mercury indium lead chloride (HgIn2PbCl4) [C2/m, No. 12] by r²SCAN → formation energy -0.99 eV/atom
CoAl2 [P4/mmm] by HSE12 → computed band gap 0.00 eV
In7PAs5Sb [R3m, No. 160] by PET-OMat-S (machine-learned potential) (remark: without LO-TO splitting) → highest zone-center phonon 284 cm-1
LiLa2AuO2Se2 [P-4m2, No. 115] by vdW-DF-C09 → bulk modulus 75 GPa
Cs2TeCl4I2 [I4/mmm, No. 139] by PBEsol+D3 → electron effective mass 0.25 m_e
PbCd5Te5S [R3] by PET-OMAD-S (machine-learned potential) → shear modulus (Hill average) 8.69 GPa, Young's modulus (Hill average) 24.14 GPa, elastic constant C11 47.12 GPa, elastic constant C12 35.31 GPa, elastic constant C13 26.09 GPa, elastic constant C33 55.35 GPa
intermetallic NdRh2Pt3 [Cmmm, No. 65] by GGA-PBEsol (remark: doubtful) → density of states within about 0.4 eV of the Fermi level 1.607 states/eV per atom
Ta5Pt [C2/m] by HSE06 → volume 17.5 Å³/atom
SnGeBi2Te5 [R3m, No. 160] by HSE06 → computed smallest direct gap 0.449 eV
ordered Ta0.25Nb0.75N [Cm, No. 8] by optB88-vdW → electron effective mass 0.48 m_e
rutile-type magnesium dihydride, 4.5 GPa by GGA-PBEsol → elastic constant C11 19.67 GPa, elastic constant C12 122.0 GPa, elastic constant C13 45.47 GPa, elastic constant C33 156.6 GPa, elastic constant C44 41.27 GPa
In2S2Te [Immm], on the lattice of Lu2S2Te by revTPSS → computed band gap 0.00 eV
ZrS3 (zirconium trisulphide) [P2_1/m, No. 11], under uniaxial strain of +0.75% in the [100] direction by MACE-MPA-0+D3(BJ) (machine-learned potential) → volume 20.9 Å³/atom
intermetallic Ta4Au [I4/m, No. 87], ε_biax = -1% in the (110) plane by GGA-PBEsol (remark: without LO-TO splitting) → highest zone-center phonon 186 cm-1
intermetallic ZrNiCuAl [P6_3mc, No. 186] by LDA → computed band gap 0.00 eV
Pt3Pd3Ge2Si [P-6, No. 174] by rev-vdW-DF2 (remark: doubtful: it includes the strain energy of another functional's geometry) → formation energy -0.46 eV/atom
Ba2MnZn2P2O2 [I4/mmm, No. 139] by PET-OMat-S (machine-learned potential) → volume 19.3 Å³/atom
Te2As2S [R-3m, No. 166] by LDA (VWN) → computed smallest direct gap 0.459 eV
mercury tin bismuth phosphide (HgSnBiP) [I2_12_12_1, No. 24] by GGA-PBEsol → lowest optical phonon at the zone centre (negative if imaginary) 13.62 cm⁻¹
Ti2CGe MAX phase [P63/mmc], +1% biaxial strain in the (10-10) plane by HSE06 → density of states within about 0.2 eV of the Fermi level 0.296 states/eV per atom, energy relative to the unstrained cell 3.203 meV/atom, mean in-plane stress, positive in tension 3.843 GPa
Mg4GeSe5 [I4/m, No. 87], ε_biax = +1% in the (001) plane by LDA → energy relative to the unstrained cell 1.875 meV/atom, mean in-plane stress, positive in tension 1.536 GPa
intermetallic TaRh2 [Cmmm, No. 65], ε_biax = +1.6% in the (001) plane by PET-OMAD-S (machine-learned potential) (remark: without LO-TO splitting) → highest zone-center phonon 225 cm-1
Na2ZrO3 (sodium zirconium oxide) [Cmmm, No. 65] by MACE-MPA-0 (machine-learned potential) (remark: without LO-TO splitting) → highest zone-center phonon 545 cm-1
calcium vanadium boride (CaVB4) [P6/mmm, No. 191] by optB88-vdW → volume 9.7 Å³/atom
ordered Si0.75Ge0.25O2 [C2, No. 5] by PET-OMAD-S (machine-learned potential) → shear modulus (Hill average) 33.52 GPa, Young's modulus (Hill average) 56.12 GPa, highest zone-centre vibration of the computed cell 1145 cm⁻¹, energy of mixing from SiO2 and GeO2 in the P41212 structure 6.710 meV/atom, Poisson's ratio (Hill average) -0.163, longitudinal speed of sound in a polycrystal 4.682 km/s
thortveitite (scandium pyrosilicate) by PET-MAD-S 1.6+D3(BJ) (machine-learned potential) → volume 11.4 Å³/atom [lab value: volume = 11.47 Å³/atom (diffraction)]
Ruddlesden–Popper Sr4Ti3O10, +1% biaxial strain parallel to (001), zero out-of-plane strain by GGA-PBEsol → energy relative to the unstrained cell 2.937 meV/atom, mean in-plane stress, positive in tension 3.679 GPa
intermetallic CrMn2Pt [P4/mmm, No. 123] by HSE06 (remark: doubtful) → density of states within about 0.2 eV of the Fermi level 0.187 states/eV per atom, spin polarisation near the Fermi level -53.24 %, largest spin moment on one atom 3.775 μB
CaGaAlS4 [P4/nbm] by PET-MAD-S 1.6 (machine-learned potential) (remark: without LO-TO splitting) → highest zone-center phonon 496 cm-1
RbNa2CuO2 [I4/mmm], on the lattice of CsNa2CuO2 by HSE06+BSE → binding energy of the lowest direct exciton 1.574 eV, energy of the lowest bright exciton 2.957 eV
intermetallic Ca2AuIn3 [Cm, No. 8] by PET-OMat-S (machine-learned potential) → shear modulus (Hill average) 19.24 GPa, Young's modulus (Hill average) 50.63 GPa, Poisson's ratio (Hill average) 0.315, longitudinal speed of sound in a polycrystal 3.297 km/s, transverse speed of sound in a polycrystal 1.712 km/s, elastic Debye temperature 192.1 K
intermetallic NbWMoFe [Imm2, No. 44] by GGA-PBEsol → density of states within about 0.4 eV of the Fermi level 0.836 states/eV per atom, spin polarisation near the Fermi level 36.37 %, highest zone-centre vibration of the computed cell 251.8 cm⁻¹, largest spin moment on one atom 1.236 μB